First-principles data

YMn8Fe4 [I4/mmm, tetragonal] by GGA-PBE -> largest spin moment on one atom 2.010 μB
RbNi3Al8O17 [R3m, rhombohedral] by PBE+U -> largest spin moment on one atom 1.450 μB
ordered Ba0.75Sr0.25VO3 [Pmmm, orthorhombic] by PBE+U -> largest spin moment on one atom 1.190 μB
CsTiBr3 [P63/mmc, hexagonal] by HSEsol -> largest spin moment on one atom 0.796 μB
ZrVF6 [Fm-3m] by PBE+U -> largest spin moment on one atom 2.636 μB
PrLiOS [P4/nmm] by GGA-PBEsol -> largest spin moment on one atom 1.871 μB
FeNiP2S6 [C2, monoclinic] by rev-vdW-DF2 -> largest spin moment on one atom 3.089 μB
Mn3PtAs [P-4m2, tetragonal] by r²SCAN (remark: doubtful: two programs disagree under PBEsol) -> largest spin moment on one atom 4.111 μB
Cr2VO5 [Cmcm, orthorhombic] by r²SCAN -> largest spin moment on one atom 2.860 μB
Cr2OSCl2 [Pmm2] by LDA -> largest spin moment on one atom 3.205 μB
VNF [Cmmm, orthorhombic], in the NbNF lattice by GGA-PBEsol (remark: doubtful) -> largest spin moment on one atom 1.289 μB
chromium sulfide bromide [Pmmn, orthorhombic] by LDA -> largest spin moment on one atom 2.757 μB; vs observed: ordered moment 3.09 μB (for Cr, at 1.8 K, by neutron diffraction, on a powder)